1. Sc4MgZn [P4/mmm]: r2SCAN meta-GGA nearest-neighbour bond length d(Sc–Zn) 2.90 Å, nearest-neighbour bond length d(Sc–Mg) 3.22 Å
2. YMnCrO5 [P21/c]: r2SCAN+U magnetic moment per atom 0.75 Bohr magnetons per atom
3. AgV2Br8 [C2/m]: r2SCAN+U+rVV10 silver site moment -0.05 μB, vanadium site moment 1.54 μB
4. Eu2SbH [P4/nmm]: HSE06 hybrid DFT computed E_g^dir 0.61 eV
5. Co6Ga5Al [Cmmm]: r2SCAN meta-GGA D(E_F) 0.31 per eV per atom
6. TiNb [Pmma]: r2SCAN meta-GGA D(E_F) 1.42 per eV per atom
7. V2MoRh [P4/mmm]: r2SCAN meta-GGA absorption cross section per particle volume (C_abs/V) for a small sphere immersed in water, 400 to 700 nm 9.1 μm²/μm³, absorption cross section per particle volume (C_abs/V) for a small sphere immersed in water, 700 to 1350 nm 2.7 μm²/μm³
8. V4FeRu [P4/mmm]: r2SCAN meta-GGA mean combined spin moment of each Fe atom and the polarization it induces 1.97 μB
9. Y3Mg4Cu2 [C2/m]: r2SCAN meta-GGA ε_2^inter(3 eV) 8.3, ε_2^inter(5 eV) 5.1
10. Mg3AlSn2 [Cmmm]: r2SCAN meta-GGA ħω_p (intraband, unscreened) 8.44 eV, minimum Drude plasma frequency over polarization directions 7.52 eV, lowest plasmon frequency 13.09 eV, Q_LSP (−ε′/ε″) at 633 nm 0.53, solar absorptance α_s (opaque) 21 %, visible transmittance T_vis at a film thickness of 10 nm 14 %
11. (C4N4S4Cl2)(PF6) [C2/c]: r2SCAN+rVV10 average partial charge on carbon by Bader partitioning 0.66 e, average partial charge on phosphorus by Bader partitioning 4.00 e, average partial charge on nitrogen by Bader partitioning -0.99 e, average partial charge on sulfur by Bader partitioning 0.63 e, average partial charge on chlorine by Bader partitioning -0.11 e, average partial charge on fluorine by Bader partitioning -0.83 e
12. WMo4Cr [P4/mmm]: r2SCAN meta-GGA nearest-neighbour bond length d(Mo–Cr) 2.66 Å, first-neighbor distance r(Mo–Mo) 2.71 Å, nearest-neighbour bond length d(W–Mo) 2.72 Å
13. ScMoAl [Amm2]: r2SCAN meta-GGA absorption cross section per particle volume (C_abs/V) for a small sphere immersed in water, 400 to 700 nm 14 μm²/μm³, absorption cross section per particle volume (C_abs/V) for a small sphere immersed in water, 700 to 1350 nm 4.2 μm²/μm³
14. Ti2NbNi2Al5 [P4/mbm]: r2SCAN meta-GGA E_form -0.49 eV per atom
15. Ba2AlTaO6 (barium aluminum tantalate) [R-3m]: r2SCAN meta-GGA stiffness matrix element C11 245 GPa, stiffness matrix element C12 94.7 GPa, stiffness matrix element C13 70.1 GPa, stiffness matrix element C33 319 GPa, stiffness matrix element C44 53.5 GPa, stiffness matrix element C14 6.8 GPa
16. EuPO4 [P21/c]: r2SCAN meta-GGA rate of change of the band gap with pressure 23.3 meV/GPa, computed slope of E_g versus the natural logarithm of volume -2.68 eV, computed logarithmic volume derivative of the minimum direct bandgap -2.73 eV, logarithmic volume derivative of the magnetic moment 0.19, bulk modulus of elasticity 115 GPa; vs measured: bulk modulus 127 GPa (polycrystal)
17. CaHfNi10 [Pmmm]: r2SCAN meta-GGA electric field gradient V_zz at Ca 2.54 ×10²¹ V/m², EFG asymmetry parameter η at the Ca site 0.02, Ca quadrupolar coupling constant C_Q (absolute value) 2.50 MHz, max. NQR freq. (Ca) 0.536 MHz, electric field gradient V_zz at Hf 24.4 ×10²¹ V/m², EFG asymmetry parameter η at the Hf site 0.15
18. C16H14N2O4Zn [P-1]: r2SCAN+rVV10 shear elastic modulus 5.2 GPa, elastic modulus 14.5 GPa, ν 0.40, ρ_calc 1.60 g/cm³, bulk modulus of elasticity 20.7 GPa, universal anisotropy factor A_U 3.3
19. U3O8 [Ama2]: r2SCAN+U shifted to the HSE06 gap direct absorption onset at α = 1 μm⁻¹ 2.88 eV, computed absorption onset relative to the band gap 0.02 eV, direct absorption onset at α = 10 μm⁻¹ 4.23 eV, direct-transition absorption coefficient α(589 nm) 0.00 per μm, η_max of an ideal 0.5 μm thick solar cell (direct transitions only) 3.6 %
20. YIrO5 [C2/c]: r2SCAN meta-GGA ρ_calc 6.18 g/cm³
21. Ag2AmBr8 [C2/m]: r2SCAN+rVV10 volume per atom 33.0 Å³ per atom
22. BaAuPuTe3 [Cmcm]: r2SCAN+rVV10 electron effective mass for density of states calculations 7.3 m0, conduction-band effective DOS at 300 K 4.9e+20 cm⁻³, energy of the next same-spin conduction band above the lowest conduction band 0.00 eV, energy of the opposite-spin conduction band minimum above the CBM 0.76 eV, effective hole mass 0.69 m0, hole DOS effective mass 0.45 m0
23. La3AgSn2 [Pnma]: r2SCAN meta-GGA magnetic moment per atom 0.32 Bohr magnetons per atom
24. Rb5AgAs2 [P63/mmc]: r2SCAN+rVV10 m_e* 0.24 m0